## Fe6InGe (#123)
PET-OMat-S (machine-learned potential) results
remark: without LO-TO splitting
top zone-centre optical mode: 267 cm^-1

## Rh4Cu6NiRu (#2)
PET-OMat-S (machine-learned potential) results
remark: without LO-TO splitting
top zone-centre optical mode: 249 cm^-1

## molybdenum phosphide (MoP) (#194)
PET-OMat-S (machine-learned potential) results
remark: without LO-TO splitting
top zone-centre optical mode: 440 cm^-1
experiment: MoP (P-6m2): highest zone-centre phonon = 409 cm⁻¹ (single crystal, Raman at room temperature)

## TlAlPAs (Cm)
MACE-MPA-0 (machine-learned potential) results
remark: without LO-TO splitting
top zone-centre optical mode: 380 cm^-1

## PtAg2Sn4 (#12)
PET-OMat-S (machine-learned potential) results
remark: without LO-TO splitting
top zone-centre optical mode: 164 cm^-1

## TaTi3C2V2 (#25)
PET-OMat-S (machine-learned potential) results
remark: without LO-TO splitting
top zone-centre optical mode: 742 cm^-1

## Pt2Pd3 (#139)
r²SCAN results
remark: without LO-TO splitting
top zone-centre optical mode: 204 cm^-1

## YNi2B2 (Fddd)
GGA-PBEsol results
remark: without LO-TO splitting
top zone-centre optical mode: 721 cm^-1

## GeIn2S4 (#119)
PET-OMAD-S (machine-learned potential) results
remark: without LO-TO splitting
top zone-centre optical mode: 308 cm^-1

## C23H11F5O2S2 (#2), pressure: 0.5 GPa
HSE06+D3(BJ) results
remark: doubtful: the cell isn't fully relaxed; without LO-TO splitting
top zone-centre optical mode: 3296 cm^-1

## CaIrPd (#74)
PET-OMat-S (machine-learned potential) results
remark: without LO-TO splitting
top zone-centre optical mode: 240 cm^-1

## CuPtNi2Al2 (#38)
HSE results
remark: without LO-TO splitting
top zone-centre optical mode: 346 cm^-1

## CH6BF4N3 (R3m), at 1 GPa
PET-OMat-S+D3(BJ) (machine-learned potential) results
remark: without LO-TO splitting
top zone-centre optical mode: 3548 cm^-1

## Ba4Pd4Li3CuZn4 (#160)
PET-OMat-S (machine-learned potential) results
remark: without LO-TO splitting
top zone-centre optical mode: 338 cm^-1

## Sn2ZrGe3Se12 (#1)
MACE-MPA-0 (machine-learned potential) results
remark: without LO-TO splitting
top zone-centre optical mode: 260 cm^-1

## C10F8 (#14), pressure: 0.5 GPa
HSE06+D3(BJ) results
remark: without LO-TO splitting
top zone-centre optical mode: 1728 cm^-1